When a neutral Mo vacancy (site 3 of 3) in TiMo3S6Te2 (P1) (24-atom cell, from the pure elements) is calculated with r²SCAN+D3(BJ) (remark: doubtful: the cell, or its vacuum, may be too small for this result), the energy of formation is 6.3 eV.

When Zr$_2$AsN (P4/mmm) is calculated with PET-OMat-S (machine-learned potential), the formation enthalpy is -0.9 eV atom⁻¹.

When a sheet of Ca2HgBr6 (C2/m) (2 layers) is calculated with DFT-LDA, the hole conductivity effective mass (directional harmonic mean) is 0.879 mₑ.

We ran DFT (PBEsol) on BaSi$_2$ (P6/mmm) and found that its formation enthalpy is -0.4 eV atom⁻¹. In experiments on BaSi2 (Pnma), the formation enthalpy is -140 kJ/mol (powder, Knudsen effusion vapour pressures).

We ran WC on the HfTe$_2$Cl$_2$ (110) surface (C2/m) (10.7 Å film) (remark: doubtful: it includes the strain energy of another functional's geometry) and found that its surface energy is 0.1 J m-2.

When the VMo$_2$B$_2$ (101) surface (P4/mbm) (5.5 Å film) is calculated with DFT (PBEsol), the work function is 4.1 eV.

We ran r2SCAN meta-GGA on Rh-site Ag in Rh$_2$Pt$_9$Au (P4/mmm) (1 in 4) and found that its lattice parameter a is 3.945 Å, its c-axis lattice parameter is 11.85 Å, its average nearest-neighbor distance at the 12-coordinate dopant site is 2.796 Å and its relative change in mean atomic volume is 0.758 %.

We ran HSE06 hybrid DFT on a neutral Si-site vacancy in stannite-type Cu$_2$ZnSiSe$_4$ (32-atom cell) (remark: doubtful: the run may have ended in a false, metastable or unconverged electronic or spin state) and found that its theoretical largest energy gap near the Fermi level is 1.312 eV and its theoretical highest occupied to lowest unoccupied eigenvalue gap is 0.000 eV. Experimentally, undoped Cu2ZnSiSe4 (wurtz-stannite, Pmn21) has a band gap of 2.15 eV (indirect, E perpendicular to c, extrapolated to 0 K).